Simulation summary

| Formula | Symmetry | Functional | Calculated band gap [eV] | measured |
|---|---|---|---|---|
| Rb2RhCl4F2 | C2/m | DFT-HSE06 | 1.8 | - |
| Hf₃Ni₄Sb₂As₂ | I-42m | DFT-HSE06 | 0.6 | - |
| CeMnO₄ (cerium manganese oxide) | I-4m2 | DFT-HSE06 | 0.2 | - |
| Cs3Cd2MnBr9 | P-3m1 | r²SCAN+U+rVV10 | 1.6 | - |
| MnTcCl₆ (manganese technetium chloride) | C2 | DFT-HSE06 | 2.6 | - |
| Cs₂KTlBr₆ (cesium potassium thallium bromide) | Fm-3m | DFT-HSE06 | 2.6 | - |
| Nb2PdSe4S2 | C2/m | r²SCAN+rVV10 | 0.0 | - |
| α-MoO₃ | Pnma | GW (G0W0@r²SCAN) | 3.6 | band gap 3.2 eV (orthorhombic alpha-MoO3) |